Computed values

At the DFT-r2SCAN level, Be6Pd4CoFe (space group P4/mmm) shows a volume per atom of 10.4 Å³/atom. According to r2SCAN+U, MnYSr2O5 (space group P2_1/m) has a volume per atom of 14.1 Å³/atom. At the DFT-r2SCAN level, SrSb2Te4 (space group Pnma) shows a volume per atom of 34.8 Å³/atom. According to DFT-r2SCAN, Sr5O3 (space group Cmcm) has a volume per atom of 25.6 Å³/atom. According to r2SCAN+U, MoFe2O6 (space group P2_1/c) has a volume per atom of 11.8 Å³/atom. According to r2SCAN+U, FeVF5 (space group P42/mnm) has a volume per atom of 12.8 Å³/atom. According to r2SCAN+rVV10, Bi2O5S (space group P-1) has a volume per atom of 13.7 Å³/atom. At the r2SCAN+U+rVV10 level, ZrNiF7 (space group P2_1) shows a volume per atom of 12.0 Å³/atom. According to r2SCAN+rVV10, GaTlTe2 (space group P2_1/c) (non-spin-polarized) has a volume per atom of 31.8 Å³/atom. Experiment gives GaTlTe2 (I4/mcm) a volume of 30.48 Å³/atom (diffraction). At the r2SCAN+rVV10 level, GaAg2IO6 (space group R3) shows a volume per atom of 12.8 Å³/atom. At the r2SCANh level, FeCuLu2O5 (space group R3m) shows a volume per atom of 13.1 Å³/atom. According to r2SCAN+rVV10, OsSb2O7 (space group Pnna) has a volume per atom of 11.3 Å³/atom. According to r2SCAN+rVV10, VSnYS5 (space group P2_1/m) has a volume per atom of 20.6 Å³/atom. At the DFT-r2SCAN level, GaAuMn6Nb4 (space group P-3m1) shows a volume per atom of 15.3 Å³/atom. At the DFT-r2SCAN level, Ga2AgPd (space group C2/m) shows a volume per atom of 16.8 Å³/atom. According to DFT-r2SCAN, V6Ti5Sc2MgCaN15 (space group C2) has a volume per atom of 9.8 Å³/atom. According to DFT-r2SCAN, Co5Y3Ca2C5 (space group P4_2/mmc) has a volume per atom of 15.7 Å³/atom. According to DFT-r2SCAN, RbB2F7 (space group P1) has a volume per atom of 14.3 Å³/atom. At the r2SCAN+rVV10 level, Pb2S (space group P-3m1) shows a volume per atom of 27.0 Å³/atom. According to DFT-r2SCAN, Ni18AlO38 (space group P-3) has a volume per atom of 10.1 Å³/atom. According to DFT-r2SCAN, Ni4PbTl3O14 (space group R-3m) has a volume per atom of 11.0 Å³/atom. According to DFT-r2SCAN, Fe4CaN4 (space group I4/m) has a volume per atom of 11.2 Å³/atom. According to r2SCAN+rVV10, ZrZnTe3 (space group C2/m) has a volume per atom of 30.4 Å³/atom. At the DFT-r2SCAN level, FeB3 (space group P2_1/m) shows a volume per atom of 7.2 Å³/atom.